When Ag2SO4 [Fd-3m] is calculated with DD-r2SCANH with spin-orbit coupling, the computed E_gap is 4.01 eV. Measurements on Ag2SO4 (orthorhombic, Fddd) find a band gap of 3.86 eV (powder, 300 K, UV-vis-NIR diffuse reflectance).
When NaAg3O2 [#72] is calculated with r2SCAN, the computed E_gap is 0.96 eV.
We ran HSE06 on Sn3O4 (tritin tetroxide) [#135] and found that its computed E_gap is 2.36 eV. Experimentally, Sn3O4 (phase not stated) has an optical gap of 2.62 eV (hydrothermally grown microspheres).
When ScCoGa5 [#123] is calculated with r2SCAN, the computed E_gap is 0.00 eV.
When Ba2MnSe3 [#62] is calculated with HSE06, the computed E_gap is 2.53 eV.
When ZnZr8N4 [#87] is calculated with r2SCAN, the computed E_gap is 0.00 eV.
We ran r2SCAN on Ni3(O2)4 [#148] and found that its computed E_gap is 0.00 eV.
We ran G0W0 with spin-orbit coupling on Ca2Hf7O16 [R-3] and found that its computed E_gap is 6.52 eV.